BaNiBN (space group P4/nmm, #129) was studied in PBE, where its density equals 6.04 g/cm³, its energy above competing phases equals 127 meV/atom, its cohesive energy equals 5.12 eV/atom and its states at Fermi level equals 0.20 per eV per atom.
Within r²SCAN, NaY2C (space group P63/mmc, #194) is found to have a net magnetic moment of 0.39 μB per atom.
Within r²SCAN, LaRh4As12 (space group Im-3) is found to have a formation energy of -0.56 eV per atom.
As measured, Cr2S3 (R-3) has a band gap of 0.98 eV (powder, UV-Vis absorption). Within PBE, Cr2S3 (chromium(III) sulfide) (space group Fddd, #70) is found to have a calculated least direct gap of 0.32 eV.
Measurements on CeAl (Cmcm) find a formation enthalpy of -92.01 kJ/mol (powder, 300 K, direct isoperibol calorimetry). Within r²SCAN, CeAl (space group Pm-3m, #221) is found to have a formation energy of -0.35 eV per atom.
CaCuAl2 (space group Cmcm) was studied in r²SCAN, where its density equals 3.40 g/cm³, its energy above competing phases equals -33 meV/atom, its cohesive energy equals 3.65 eV/atom and its states at Fermi level equals 0.35 per eV per atom.
Within r²SCAN, Gd2Zn17 (space group R-3m, #166) is found to have a density of 8.01 g/cm³, a cohesive energy of 2.02 eV/atom and a states at Fermi level of 0.21 per eV per atom.
Within PBE, AuUS (space group P4/nmm, #129) is found to have a calculated band gap of 0.00 eV.
Within r²SCAN, Y2TiAl3 (space group R-3m) is found to have a density of 4.05 g/cm³, an energy above competing phases of -18 meV/atom, a cohesive energy of 4.44 eV/atom and a states at Fermi level of 0.30 per eV per atom.
LaIr3B2 (space group P6/mmm, #191) was studied in r²SCAN, where its formation energy equals -0.71 eV per atom.
LaRhTe (space group P213, #198) was studied in r²SCAN, where its formation energy equals -1.04 eV per atom.
Na2SiAs2 (space group Ibam, #72) was studied in PBE, where its net magnetic moment equals 0.00 μB per atom.